First-principles data

| crystal | symmetry | case | method | remark | calculated band gap Eg [eV] | measured |
|---|---|---|---|---|---|---|
| CdHg₃O₄ | Pm | - | HSE06+D3(BJ) | - | 1.21 | - |
| ZrRuCoAl | Imm2 | - | HISS | - | 1.00 | - |
| HfTi₇N₄(010) slab | Imm2 | 10.4 Å thin film | HISS | - | 0.00 | - |
| Hf₃WC₄ | C2/m | - | HISS | - | 0.00 | - |
| La5Sn2Ge | Pbam | (010) surface, 19.0 Å film | DFT (PBEsol) | - | 0.00 | - |
| HfMoSi₄(110) slab | P4/mmm | 4.5 Å thin film | hybrid DFT (HSE06) | - | 0.00 | - |
| V₄SbSe₈(001) slab | F-43m | 15.3 Å thin film | HISS | - | 0.00 | - |
| Ca₃YHf₂As₆(010) slab | C2/m | 11.9 Å thin film | MS0 | - | 0.00 | - |
| W₂SeTe₃ | Cm | two-dimensional crystal, 1L | hybrid DFT (HSE06) | - | 1.60 | - |
| Ti₂NbMo₃(010) slab | Amm2 | 6.5 Å thin film | DFT (PBEsol) | - | 0.00 | - |
| Ta₄AuSiC₂(11-20) slab | P-6m2 | 4.8 Å thin film | hybrid DFT (HSE06) | - | 0.00 | - |
| RhCu₂In(100) slab | I-4m2 | 5.8 Å thin film | hybrid DFT (HSE06) | - | 0.00 | - |
| ScBi₂S₄Cl(010) slab | C2/m | 9.8 Å thin film | HISS | - | 2.06 | - |
| LaScNiP₂(10-10) slab | P6₃mc | 3.5 Å thin film | HISS+SOC | - | 0.39 | - |
| Be3N2 | P63/mmc | (10-10) surface, 4.9 Å film | N12-SX | - | 3.99 | Be3N2 (Ia-3): band gap 3.8 eV (film, ellipsometry) |
| Sr₂Ni₄Mg₃Zn₃ | Cmmm | - | WC | - | 0.00 | - |
| MnNb₂S₆ | C2/m | - | rVV10 | not the ground state | 0.00 | - |
| Cd₅BeS₃Te₃ | Cm | - | WC | - | 0.74 | - |
| In2HfSe3 | P21/m | sheet, 1 layer | rVV10 | - | 0.51 | - |
| HfGe | - | (001) film, about 10 Å thick, with Pb for the outermost Ge | DFT-LDA | - | 0.00 | - |
| BaSrIn₂Al₂Te₈ | P422 | - | RS-DDH | - | 1.60 | - |
| TlCNS(010) slab | Pbcm | 6.7 Å thin film | hybrid DFT (HSE06) | - | 3.18 | - |
| PtAg5 | - | (10-10) film, about 13 Å thick ({11-20} on the underlying hexagonal axes), with Cu for the outermost Ag | BLYP | - | 0.00 | - |
| K₃NaH₄S₄ | P1 | - | hybrid DFT (HSE06) | - | 4.12 | - |
| ZrPbO₄ | I4₁/a | - | DFT (r2SCAN) | - | 2.05 | - |
| NaPSe₃(110) slab | C2/m | 12.0 Å thin film | HSEsol | - | 2.25 | - |
| Al₄SnSiTe₂ | I-4 | - | DD-r²SCANH | - | 1.59 | - |
| BaCdAsF | P4/nmm | (100) surface, 13.1 Å film | hybrid DFT (HSE06) | - | 1.67 | - |
| Zr₅Zn₄Ga(110) slab | P4/mmm | 4.4 Å thin film | DFT (PBEsol) | - | 0.00 | - |
| TiNi2Cu | Pmmn | (100) surface, 6.3 Å film | hybrid DFT (HSE06) | - | 0.00 | - |
| Ir₃Ni(110) slab | P4/mmm | 5.7 Å thin film | HISS | - | 0.00 | - |
| WRh₃(100) slab | Pmmn | 4.3 Å thin film | r²SCAN+SOC | - | 0.00 | - |